trigonal MgPb₂SSe₂(11-20) in P3m1, #156, thickness t = 10.2 Å by vdW-DF2 => electron affinity 3.53 eV
monoclinic AgZnPS₂O₂ in C2, #5 by SevenNet-l3i5 (machine-learned potential) => shear modulus (Hill average) 13.78 GPa, Young's modulus (Hill average) 36.10 GPa, highest zone-centre vibration of the computed cell 972.3 cm⁻¹, energy of mixing from AgZnPO4 and AgZnPS4 in the I-4 structure 8.243 meV/atom, Poisson's ratio (Hill average) 0.310, longitudinal speed of sound in a polycrystal 3.607 km/s
orthorhombic LiAg₄Cu in Amm2, #38 by HISS => density of states within about 0.4 eV of the Fermi level 0.238 states/eV per atom
T′-La2CuO4 in I4/mmm, Ir substituting for Cu, 1 in 5 by r2SCAN meta-GGA (remark: doubtful: the run may have ended in a false, metastable or unconverged electronic or spin state) => density of states within about 0.4 eV of the Fermi level 0.173 states/eV per atom, spin polarisation near the Fermi level -58.69 %, net spin moment of the cell 2.955 μB, largest spin moment on one atom 1.086 μB
orthorhombic LaPdSn₂(001) in Cmcm, #63, thickness t = 4.6 Å by HSE06 hybrid DFT => density of states within about 0.2 eV of the Fermi level 0.667 states/eV per atom
orthorhombic Y₃TaO₇ in Cmcm, #63, Hf on the Y site (HfY) (8-fold site), substituted fraction x = 1/12 by r2SCAN meta-GGA => lattice constant a 7.366 Å, lattice constant b 10.48 Å, lattice constant c 7.411 Å, mean distance from the doped site to its 8 nearest neighbours 2.308 Å, change in volume per atom -1.367 %
BiSb3S6 in P21/m by HSE06 hybrid DFT (remark: doubtful) => lattice constant c 11.98 Å
In3P2As in Cc by MACE-MPA-0 (machine-learned potential) => volume 27.6 Å³ per atom
TaW in Fd-3m, (110) surface, 4.5 Å film by r²SCAN+SOC => density of states within about 0.2 eV of the Fermi level 1.023 states/eV per atom
trigonal CuPdAu₇ in P312, #149 by r2SCAN meta-GGA => density of states within about 0.4 eV of the Fermi level 0.298 states/eV per atom, energy of mixing from Pd2Au7 and Cu2Au7 in the P-31m structure -6.002 meV/atom
trigonal Ir₂RhCo₃(11-20) in P3m1, #156, thickness t = 6.6 Å by r2SCAN meta-GGA => work function 4.51 eV
orthorhombic Cs₂CuAs in Cmcm, #63 by r2SCAN meta-GGA => elastic Debye temperature 114.0 K
hexagonal UFe₆Ge₆ in P6/mmm, #191 by HSE12s => density of states within about 0.4 eV of the Fermi level 0.287 states/eV per atom, spin polarisation near the Fermi level -13.42 %, largest spin moment on one atom 3.322 μB
orthorhombic Ti₃Zn₂Ga in Cmmm, #65 by r2SCAN meta-GGA => volume 15.3 Å³ per atom
rhombohedral ordered HfGa₀.₅Al₁.₅ in R-3m, #166 by r2SCAN meta-GGA => lattice constant a 5.251 Å, lattice constant c 12.72 Å
AgInSe2 in R-3m by HSE06 hybrid DFT => computed widest gap near the Fermi level 0.214 eV, computed gap between filled and empty levels 0.214 eV; vs expt.: AgInSe2 (chalcopyrite, I-42d): band gap 1.23 eV (100 K, optical absorption)
tetragonal Li₃PO₄ in I-42m, #121 by MACE-MPA-0 (machine-learned potential) => volume 10.1 Å³ per atom; vs expt.: Li3PO4 (Pnma): volume 9.89 Å³/atom (diffraction)
tetragonal Mg₃BN₃ in P4/mmm, #123 by r2SCAN meta-GGA => volume 10.7 Å³ per atom; vs expt.: Mg3BN3 (P63/mmc): volume 12.46 Å³/atom (diffraction)
TaW2Mo2 in R-3m, (0001) surface, 4.6 Å film by vdW-DF-cx => density of states within about 0.2 eV of the Fermi level 1.133 states/eV per atom
tetragonal Ti₃CuZn₂ in P4/mmm, #123 by GGA-PBEsol (remark: without LO-TO splitting) => highest zone-center phonon 243 cm⁻¹
orthorhombic Co₃Si in Cmcm, #63 by r2SCAN meta-GGA => density of states within about 0.2 eV of the Fermi level 0.470 states/eV per atom, spin polarisation near the Fermi level -8.76 %, largest spin moment on one atom 1.923 μB
omega-WB₂, Mn on the W site (MnW), substituted fraction x = 1/16 by r²SCAN+rVV10 => density of states within about 0.4 eV of the Fermi level 0.264 states/eV per atom
monoclinic Zr₂Ti₃CrN₆ in C2/m, #12 by GGA-PBEsol => density of states within about 0.4 eV of the Fermi level 0.410 states/eV per atom, spin polarisation near the Fermi level -1.77 %, largest spin moment on one atom 1.763 μB
orthorhombic VS₂ in Cmce, #64, freestanding sheet, number of layers: 1 by rev-vdW-DF2+SOC => work function 6.12 eV